Calculated properties

compound & space group & case & functional & remark & result & experimental value \\
\hline
GaAl$_{2}$N$_{3}$ & P3m1, trigonal & Al$_{Ga}^{0}$ (site 1 of 2), 48-site supercell & PBE+D3(BJ) & - & theoretical maximum gap around the Fermi energy 3.297 eV; theoretical occupied-unoccupied gap 3.297 eV & GaAl2N3 (alloy, P63mc): band gap = 4.87 eV (film, optical transmittance and reflectance) \\
ordered GeS$_{0.25}$Te$_{0.25}$Se$_{0.5}$ & Pm & - & DFT-LDA & doubtful: it includes the strain energy of another functional's geometry & excess enthalpy over a mechanical mixture of Pm Ge$_{4}$SSe$_{3}$ and Pm Ge$_{4}$STe$_{3}$ 17.16 meV per atom & - \\
NaLiTa$_{2}$O$_{6}$ & Cmmm, orthorhombic & - & DFT-LDA & - & formation enthalpy -3.0 eV per atom & - \\
stishovite (silicon(IV) oxide) & P4$_{2}$/mnm, tetragonal & (100) facet, slab thickness = 12.7 Å & DFT (PBEsol) & doubtful: it includes the strain energy of another functional's geometry & surface energy γ 1.3 J m-2 & SiO2 (amorphous): mean surface energy = 0.259 J/m² (296 K, heat of solution) \\
GeSiO$_{4}$(010) slab & Cmmm, orthorhombic & slab thickness = 9.2 Å & DFT (PBEsol) & - & theoretical VBM–CBM gap 2.0 eV & - \\
CuAg7O4 & R-3m & neutral Ag vacancy (site 2 of 3), 24-atom cell, from the pure elements & PET-OMat-S (machine-learned potential) & - & formation enthalpy 0.5 eV & - \\
Fe$_{2}$Co$_{2}$PtNi(010) slab & Amm2, orthorhombic & slab thickness = 7.3 Å & DFT (PBEsol) & - & work function φ 4.8 eV & - \\
ZrSSe & P$\bar{6}$m2, hexagonal & Se$_{S}^{0}$, 24-site supercell & PBE+D3(BJ) & - & average outward breathing displacement of the defect's nearest neighbours 0.085 Å; maximum change in position of a host atom 0.233 Å & - \\